Computed values

VW2Ge3Si3 (Cm) by r²SCAN+SOC (remark: doubtful: it includes the strain energy of another functional's geometry) => formation energy -0.11 eV per atom
BaHg2As2 (I4/mmm) by WC => formation energy -0.58 eV per atom
BGaN3Sc (P3m1) by PET-OMAD-S (machine-learned potential) => formation energy -0.76 eV per atom
14H-SiC (P3m1) by SCAN (remark: doubtful: it includes the strain energy of another functional's geometry) => formation energy -0.34 eV per atom; vs observed: SiC (phase not stated): formation enthalpy -65.3 kJ/mol (298 K, marked uncertain)
NSiVW (Pmm2) by DFT (LDA) (remark: doubtful) => formation energy -0.53 eV per atom
TlVO2F2 (P21) by PBE+U => formation energy -2.38 eV per atom
SnTe2 (I-42d) by DFT-PBEsol => formation energy -0.04 eV per atom
CNNbZr (P4/mmm) by PET-MAD-S 1.6 (machine-learned potential) => formation energy -1.18 eV per atom
Nb3P4Ta (P1), P1 order with 50% unlike pairs by DFT-PBE => formation energy -1.02 eV per atom
CaMn2O7V2 (Cmc2_1) by PBE+U => formation energy -2.51 eV per atom
AgGaNiPd (Cm) by DFT (r2SCAN) (remark: doubtful: it includes the strain energy of another functional's geometry) => formation energy -0.12 eV per atom
BO4Sb (I-4) by DFT-PBEsol => formation energy -1.69 eV per atom
CCrN4Nb4 (R3m) by DFT-PBEsol (remark: doubtful: it includes the strain energy of another functional's geometry) => formation energy -0.99 eV per atom
BiLiOS (P4/nmm) by PBE+D3(BJ) => formation energy -1.25 eV per atom
Ta2W3VC6 (Cm) by WC (remark: doubtful: it includes the strain energy of another functional's geometry) => formation energy -0.25 eV per atom
ClInLiN (R3m) by DFT (LDA) (remark: doubtful: it includes the strain energy of another functional's geometry) => formation energy -0.83 eV per atom
S5Ta2 (C2/m) by DFT-PBE => formation energy -0.68 eV per atom
ZnSiAs2 (P4/mmm) by MACE-MPA-0 (machine-learned potential) (remark: doubtful: it relaxed to a cell whose proportions differ from the given one's by over 8%) => formation energy 0.37 eV per atom; vs observed: ZnSiAs2 (I-42d): formation enthalpy -92.9 kJ/mol, or -0.241 eV/atom
Cu3Au-type Cu3Pt by DFT-PBEsol => formation energy -0.13 eV per atom; vs observed: formation enthalpy -43.19 kJ/mol (powder, direct synthesis calorimetry)
In4Ga4SSe7 (P3m1) by DFT (LDA) (remark: doubtful: it includes the strain energy of another functional's geometry) => formation energy -0.52 eV per atom
PtSe2TaTe2 (P2/m) by PBE+D3(BJ) => formation energy -0.31 eV per atom
Al8BGe5 (R-3m) by DFT-PBE (remark: doubtful: it includes the strain energy of another functional's geometry) => formation energy 0.21 eV per atom
CdHgSeTe (Pmm2) by r²SCAN+SOC (remark: doubtful: it includes the strain energy of another functional's geometry) => formation energy -0.43 eV per atom
B20 CoGe (P213) by LAK => formation energy 0.17 eV per atom